Compound & Symmetry & Case & Functional & Result & measured \\
\hline
NbB3 & C2/c & - & r2SCAN & magnetic moment per atom 0.00 μ_B/atom & - \\
orthorhombic TiMoB & Cmcm & (150) facet & r2SCAN & surface energy γ 2.97 J m-2 & - \\
hexagonal ZrTa$_{2}$B$_{6}$ & P6/mmm & (11$\bar{2}$6) facet & r2SCAN & surface energy γ 2.22 J m-2 & - \\
triclinic Fe$_{11}$O$_{12}$ & P$\bar{1}$ & double counting: fixed, bands: pbesol, kelvin: 600 & PBEsol+DMFT at 600 K with a fixed double counting, paramagnetic & DMFT-calculated electronic gap of the paramagnet 0.0 eV; largest PM-state long-lived site magnetic moment along one axis calculated with DMFT 4.10 μ_B; largest single-axis instantaneous local moment from dynamical mean-field theory 4.16 μ_B & - \\
trigonal TiTaN & P3m1 & double counting: fixed, bands: pbesol, kelvin: 600 & PBEsol+DMFT at 600 K with a fixed double counting & share of the density of states projected onto magnetic ions at the poorer gap edge in dynamical mean-field theory (0 if there is no gap or a wide band sets it) 0.00 % & - \\
orthorhombic FeGe$_{3}$ & Cmce & - & r2SCAN & compression modulus 78 GPa & - \\
ilmenite-type sodium niobate & R$\bar{3}$ & (10$\bar{1}$4) facet & r2SCAN & surface energy γ 0.60 J m-2 & - \\
monoclinic Tl$_{2}$Ge$_{2}$Se$_{5}$ & C2/c & - & r²SCAN+rVV10 & volume 28.9 A^3/atom & volume = 29.15 Å³/atom (diffraction) \\
Ni2Rh7 & P-31m & - & r2SCAN & compression modulus 257 GPa & - \\
rhombohedral Ca$_{3}$Pd$_{7}$C$_{2}$ & R$\bar{3}$m & - & r2SCAN & G-modulus 39 GPa; modulus of elasticity 106 GPa & - \\
rhombohedral manganese orthotellurate & R$\bar{3}$ & - & r²SCAN+U & maximum local magnetic moment 4.19 μ_B; μ$_{0M}$ 0.00 T; E(lowest non-FM order) − E(FM) -15 meV per magnetic atom & - \\
CaCo2H6 & P6/mmm & - & r2SCAN & mass per unit volume 3.82 g cm⁻³; formation energy ΔE$_{cp}$ relative to the most competing phases 90 meV atom⁻¹; energy of cohesion 3.07 eV per atom; electronic DOS g(E$_{F}$) 0.28 per eV per atom & - \\